Simulation summary

We ran r²SCAN on ScHfAu2 (Fm-3m) and found that its atomic volume is 19 Å3/atom.
When ScTi2InC (P4/mmm) is calculated with optB88-vdW, the atomic volume is 16 Å3/atom.
We ran SevenNet-0 (machine-learned potential) on Sc2HfTe4 (Cmmm) (+1% biaxial strain in the (001) plane) and found that its atomic volume is 28 Å3/atom.
When Ba2SeH2 (I4/mmm) (+1% biaxial strain in the (100) plane) is calculated with r²SCAN, the atomic volume is 25 Å3/atom.
We ran LDA+SOC on rhombohedral MoS2 (-1% uniaxial strain along [1-100]) and found that its atomic volume is 17 Å3/atom. Measurements on unstrained MoS2 (R3m) find a volume of 17.73 Å³/atom (diffraction).
We ran HSE on SrLa2Hg3 (P4/mmm) and found that its atomic volume is 31 Å3/atom.
When K2NaRbAg2Bi2 (Pm) is calculated with r²SCAN, the atomic volume is 35 Å3/atom.
When VFeCoGa (F-43m) (+1.6% biaxial strain in the (001) plane) is calculated with SevenNet-0 (machine-learned potential), the atomic volume is 12 Å3/atom.
We ran r²SCAN on Fr2MoAgBr6 (Fm-3m) and found that its atomic volume is 33 Å3/atom.
We ran r²SCAN on KBaBiI6 (P312) and found that its atomic volume is 51 Å3/atom.
We ran GGA-PBEsol on WAl2 (Cmcm) (at 3 GPa) and found that its atomic volume is 15 Å3/atom.
When IrPt4 (I4/m) (-2% uniaxial strain along [110]) is calculated with HSE, the atomic volume is 15 Å3/atom.
We ran GGA-PBEsol on rock-salt CaTe (Fm-3m) and found that its atomic volume is 31 Å3/atom. Experimentally, CaTe (Fm-3m) has a volume of 31.93 Å³/atom (diffraction).
We ran r²SCAN on HfRu2Ge (P4/mmm) and found that its atomic volume is 15 Å3/atom.
We ran r²SCAN on Nb3VNi8 (Immm) and found that its atomic volume is 13 Å3/atom.
When ordered Sn0.375Ge0.625 (Cm) is calculated with optB88-vdW, the atomic volume is 29 Å3/atom.
We ran r2SCAN+rVV10 on Sc4Al3 (P6/mmm) and found that its atomic volume is 20 Å3/atom.
When L12 CrPd3 is calculated with WC (remark: not the ground state), the atomic volume is 14 Å3/atom.
We ran HSE on LiAg5In2Al4Se12 (I-4) and found that its atomic volume is 26 Å3/atom.
We ran PET-OMat-S (machine-learned potential) on V3GaN (Cmcm) and found that its atomic volume is 12 Å3/atom.
When Y3Ga (P4/mmm) is calculated with rMS-RPBEl, the atomic volume is 29 Å3/atom.
We ran GGA-PBEsol on Ag2Cu3Zn (P4/mmm) and found that its atomic volume is 13 Å3/atom.
When MgZnO2 (P-6m2) (at 4 GPa) is calculated with rigid-ion Morse (force field), the atomic volume is 11 Å3/atom.
We ran LDA on ZnCuTeF (P4/nmm) and found that its atomic volume is 15 Å3/atom.